First-principles data

According to PBEsol, ScGaAl2N4 in P3m1 (-1.5% (0001) biaxial strain) has a calculated Eg (direct) of 2.955 eV. According to PBEsol, IrCu2Ti in F-43m has an average DOS within approximately ±0.2 eV of the Fermi level of 0.637 states/eV per atom and a ⟨vF⟩ of 3.932 10⁵ m/s. According to PBEsol, hcp cadmium in P63/mmc (-4.5% biaxial strain parallel to (0001), zero out-of-plane strain) (remark: without LO-TO splitting) has a highest phonon wavenumber at q = 0 (without LO–TO splitting) of 111 cm⁻¹. At the TPSS level, Mg2Co3Ni3C2 in P4mm shows an average DOS within approximately ±0.2 eV of the Fermi level of 0.654 states/eV per atom. According to PBEsol, Ta3Si3CGe5 in P3m1 has a formation energy from the elements of 0.40 eV per atom. At the SevenNet-0 (machine-learned potential) level, rock-salt strontium telluride in Fm-3m shows a volume of 38.1 Å³ per atom. According to r²SCAN, Sn3S2Se in P-3m1 (-0.5% uniaxial strain along [11-20]) has a volume of 25.2 Å³ per atom. According to PBEsol, spinel MgRh2O4 in Fd-3m (-2% uniaxial strain along [001]) has an E_strain of 1.433 meV/atom and a σ (uniaxial, tension positive) of -1.895 GPa. In the lab, Ga2O3 (C2/m) shows a formation enthalpy of -1080 kJ/mol (298 K). According to PBE, monoclinic gallium oxide has a formation energy from the elements of -1.82 eV per atom. In experiments on Pd (Fm-3m), the volume is 14.71 Å³/atom (diffraction). At the PBE level, Pd in Fm-3m shows a volume of 15.3 Å³ per atom. According to MACE-MPA-0 (machine-learned potential), Li2PBiO6 in R3 has a minimum optical phonon frequency ω_min at the Γ point (imaginary modes negative) of 107.8 cm⁻¹. At the r²SCAN level, Nb2W2As3P5 in Cm (-2% uniaxial strain along [010]) shows an E_strain of 4.509 meV/atom and a σ (uniaxial, tension positive) of -4.780 GPa. According to r²SCAN, MoAg in P-6m2 has a formation energy from the elements of 0.56 eV per atom. According to SevenNet-0+D3(BJ) (machine-learned potential), CdMg2ZnS3Se in Cm (-1.2% biaxial strain in the (001) plane) has an E_strain of 1.088 meV/atom and a ⟨σ∥⟩ (tension positive) of -0.638 GPa. At the PBE level, YNi4B4 in P42/nmc shows a formation energy from the elements of -0.44 eV per atom. At the r²SCAN level, B20 PtAl in P213 (under 4 GPa pressure) shows a volume of 14.2 Å³ per atom. At the r²SCAN level, Ru2Co2Ni in R3m shows a magnetic moment of 0.94 μ_B/atom. According to PBE, ZrWGa6 in C2/m (+1% biaxial strain in the (010) plane) has an a of 9.739 Å, a lattice parameter b of 3.836 Å, a c lattice constant of 7.759 Å, a density of 8.649 g/cc, a mean distance to the closest neighbouring atom of 2.709 Å and a shortest W–neighbor distance in the first coordination shell of 2.679 Å. According to PET-OMat-S (machine-learned potential), InGaNAs in R3m has a B0 of 66 GPa. At the LDA level, ZrMo2N3 in P6322 shows a volume of 10.3 Å³ per atom. According to PET-OMAD-S (machine-learned potential), TiMoSeS in P3m1 has a volume of 15.0 Å³ per atom. At the PET-OMAD-S (machine-learned potential) level, GaInBN3 in P3m1 shows a minimum optical phonon frequency ω_min at the Γ point (imaginary modes negative) of 78.95 cm⁻¹. According to PBEsol, Sr2BiNbO6 in I4/m (under 5 GPa pressure) has a volumetric strain of -3.506 %. Experimentally, unstrained WO3 (P21/c) has a smallest direct gap of 3.5 eV (direct optical gap, photoelectrochemical). According to r²SCAN, WO3 in Cmcm (-3% uniaxial strain along [100]) has a calculated Eg (direct) of 1.694 eV.